Simulation summary

Within HSE06+D3, CuAu-ordered CuAlSe2 (P-4m2) is found to have an average volume per atom of 21.6 Å³/atom. Experimentally, CuAlSe2 (I-42d) has a volume of 21.54 Å³/atom (diffraction).